Calculated properties

Calculations on HfNbCN (space group P4/mmm) with DFT-PBEsol yield a density of states within about 0.2 eV of the Fermi energy of 0.349 states/eV per atom, a mean Fermi velocity ⟨vF⟩ of 8.012 10⁵ m/s, a polycrystalline shear modulus in the Voigt-Reuss-Hill approximation of 192.9 GPa, a Hill-averaged Young's modulus of 476.9 GPa, an elastic constant C11 of 569.8 GPa and an elastic constant C12 of 248.7 GPa.

With RPBE, we obtain for rock-salt LaSb (space group #225) a V/N of 36.0 Å3/atom. Measurements on it find a volume of 34.17 Å³/atom (diffraction).

With DFT-PBEsol, we obtain for Pb3ZrTi2O9 (space group #25) (+2% biaxial strain in the (001) plane) a theoretical E_gap of 2.06 eV.

With r²SCAN+rVV10, we obtain for WMo3S6Se2 (space group Cm) a hole effective mass (harmonic mean over directions) of 0.776 m_e.

With PBE0@PBE, we obtain for PbSnCl4 (space group #166) (-1.2% biaxial strain in the (11-20) plane) a theoretical E_gap of 4.61 eV.

With EAM (force field), we obtain for CuNi7 (space group #225) an isotropic aggregate VP of 5.664 km s⁻¹, a transverse wave speed cT in a polycrystalline solid of 3.069 km s⁻¹ and a θD^el of 458.3 K.

Calculations on LaScO3 (space group #156) with DFT-PBE (remark: doubtful: it includes the strain energy of another functional's geometry) yield a ΔEf of -3.38 eV/atom.

Calculations on ordered Hf0.4Zr0.6O2 (space group #166) (-1.5% biaxial strain in the (11-20) plane) with WC yield a theoretical min. direct gap of 3.501 eV.

Calculations on Ba2OTe (space group #166) (+0.75% biaxial strain in the (11-20) plane) with DFT-PBE yield a minimum optical phonon frequency ω_min at the Γ point (imaginary modes negative) of -51.88 cm⁻¹, an ε∞ (isotropic average) of 5.997 and a static refractive index n(0) averaged over directions of 2.449.

Calculations on B-V2O5 with DFT (LDA) yield a ΔEf of -2.71 eV/atom. When V2O5 (Pmmn) is measured, the formation enthalpy is -1558 kJ/mol (298 K).

With DFT (LDA), we obtain for WVSeTe3 (space group P3m1) a density of states within about 0.2 eV of the Fermi energy of 0.417 states/eV per atom, a spin polarization near the Fermi level of -29.67 % and a maximum atom-resolved spin moment of 0.614 Bohr magnetons.

With DFT-PBEsol, we obtain for Cs2SeBr6 (space group #225) (-2.4% uniaxial strain along [111]) a V/N of 33.4 Å3/atom.

Calculations on B2NP (space group #160) with PET-OMat-S (machine-learned potential) yield a V/N of 8.8 Å3/atom.

Calculations on PbZrO3 (space group Amm2) (-2% biaxial strain in the (001) plane) with DFT-PBE yield an electron effective mass m* of 0.36 m_e.

Calculations on Ag6GaSn (space group Pmm2) (+3% biaxial strain in the (001) plane) with PET-MAD-S 1.6 (machine-learned potential) yield an E_strained − E_unstrained of 7.797 meV per atom and a mean in-plane normal stress in the tension-positive convention of 2.198 GPa.

Calculations on rock-salt CaO (space group Fm-3m) with PET-MAD-S 1.6 (machine-learned potential) yield a polycrystalline shear modulus in the Voigt-Reuss-Hill approximation of 77.94 GPa, a Hill-averaged Young's modulus of 188.5 GPa, an elastic constant C11 of 218.1 GPa, an elastic constant C12 of 53.15 GPa, an elastic constant C44 of 75.06 GPa and a Poisson's ratio νH in the Hill approximation of 0.209. When it is measured, the shear modulus is 76.1 GPa (lime, ultrasonic), the Young's modulus is 200 GPa (ceramic), the C11 is 224 GPa (cubic), the C12 is 60 GPa, the C44 is 80.6 GPa (298 K, quoted from Dragoo and Spain) and the Poisson's ratio is 0.218 (rock salt, 298 K, Hill average of single-crystal constants, pulse ultrasonics).

Calculations on ZrNiSi2 (space group #31) with PET-OMat-S (machine-learned potential) yield a ΔEf of -0.63 eV/atom.

Calculations on YSc2N3 (space group Cmcm) (-1.5% uniaxial strain along [010]) with DFT (LDA) yield a hole effective mass (harmonic mean over directions) of 0.336 m_e.

With DFT-PBE, we obtain for Mn3Fe2Ni5 (space group #123) a magnetic moment of 2.00 μ_B/atom.

Calculations on a sheet of W2Mo2S5Se3 (+3.6% uniaxial strain in its plane, at right angles to a shortest lattice vector, other dimensions held) with DFT-PBEsol (remark: doubtful) yield an electron affinity of 3.86 eV.

Calculations on Ba2ScNbS6 (space group #225) with DFT-PBE yield a V/N of 24.5 Å3/atom.

Calculations on LaAs (space group #194) (started as wurtzite) with DFT-PBEsol yield a ΔE relative to the B1 phase of 279.1 meV per atom, a polycrystalline shear modulus in the Voigt-Reuss-Hill approximation of 11.97 GPa and a Hill-averaged Young's modulus of 33.60 GPa.

Calculations on Ti3Nb2Cr3N8 (space group Pm) (+3.6% biaxial strain in the (010) plane) with DFT-r2SCAN yield a density of states within about 0.4 eV of the Fermi energy of 0.321 states/eV per atom, a spin polarization near the Fermi level of -21.42 % and a maximum atom-resolved spin moment of 2.240 Bohr magnetons.

Calculations on Na2PO8I (space group #143) with SevenNet-0 (machine-learned potential) yield a minimum optical phonon frequency ω_min at the Γ point (imaginary modes negative) of -79.49 cm⁻¹.